DFT results

Pb2CoZnO4 (P4/mmm, #123) by DFT-PBEsol → volume 14.7 Å³ per atom
MoTe2, sheet, +1% biaxial strain in its plane by MS2 → ionization potential 5.04 eV
BiSb3Te6, sheet, +3% biaxial strain in its plane by HSE06@PBE → electron affinity 4.52 eV
Ti4C3 (R-3m), -3% biaxial strain in the (10-10) plane by DFT-PBEsol → volume 12.1 Å³ per atom
Li3GeC2 (Imm2) by DFT-PBE → calculated band gap 1.01 eV
Zr4CAs4 (I4/mmm, #139) by DFT-PBEsol → volume 25.7 Å³ per atom
MnGa4 (Im-3m, #229) by DFT (LDA) → largest spin moment on one atom 1.155 μB [expt.: ordered moment 0.8 μB (for Mn, at 1.5 K, by neutron powder diffraction, on a polycrystal)]
Sn2PtS3Se3 (Cm), +2.4% biaxial strain in the (001) plane, other dimensions held by r2SCAN+rVV10 → energy relative to the unstrained cell 14.14 meV/atom, mean in-plane stress, positive in tension 3.872 GPa
α-PbO2-type GeO2 (Pbcn) by DFT-r2SCAN (remark: doubtful: it includes the strain energy of another functional's geometry) → formation energy -1.77 eV per atom [expt.: GeO2 (phase not stated): formation enthalpy -580 kJ/mol (298 K)]
AuCuSnBi (P3m1), +2% biaxial strain in the (11-20) plane by SevenNet-l3i5 (machine-learned potential) → volume 23.1 Å³ per atom
ordered AlP0.5As0.5 (F-43m, #216) by DFT-PBEsol → mean electron effective mass 0.31 electron masses
ordered CdSe0.5Te0.5 (R3m, #160), at the lattice parameters of Hg2SeTe by DFT-PBE (remark: without LO-TO splitting) → highest zone-center phonon frequency 158 cm⁻¹
ordered Ge0.25Si0.75C (Pmm2, #25) by rev-vdW-DF2 → volume 11.4 Å³ per atom
Ba2AsTaO6 (P4/mmm) by SevenNet-0 (machine-learned potential) → volume 14.5 Å³ per atom
ordered AlSe0.5S0.5 (R3m, #160) by PBE+D3 → formation energy -0.85 eV per atom
PdNiSi2 (Pmc21, #26), uniaxial strain ε = -2.4% along [100] by DFT-PBEsol → volume 13.1 Å³ per atom
face-centered cubic Ti by GFN1-xTB (tight binding) → bulk modulus 152 GPa [expt.: Ti (hcp alpha phase, P63/mmc): bulk modulus 114 GPa (compression experiment)]
Si by GW (G0W0@LDA) → calculated band gap 1.19 eV [expt.: band gap 1.14 eV (undoped)]
TiGe3O8 (C2/m, #12) by rigid-ion Morse (force field) → volume 9.7 Å³ per atom
MoAl5 (R-3c) by r2SCAN+rVV10 → density of states within about 0.4 eV of the Fermi level 0.235 states/eV per atom
CrNiSe2 (P-3m1, #164), +1.6% uniaxial deformation along [1-100], cell otherwise fixed by PET-OMat-S (machine-learned potential) → energy relative to the unstrained cell 1.841 meV/atom, uniaxial stress, positive in tension 2.188 GPa
ZnSiO3 (Ibam), started as C2/c by HSE06@PBE → calculated smallest direct gap 5.593 eV
niningerite (MgS), +3% equibiaxial strain in (001) by DFT-PBE → density 2.518 g/cm³, mean distance to the nearest neighbour 2.568 Å, shortest distance from S to its first shell of neighbours 2.568 Å, longest distance from S to its first shell of neighbours 2.690 Å, strain normal to the (001) plane -1.685 % [expt.: unstrained MgS (cubic, Fm-3m): density 2.68 g/cm³ (298 K)]
Ba2CoMoO6 (P4/mmm, #123) by MACE-MPA-0 (machine-learned potential) → volume 14.2 Å³ per atom [expt.: Ba2CoMoO6 (Fm-3m): volume 13.22 Å³/atom (diffraction)]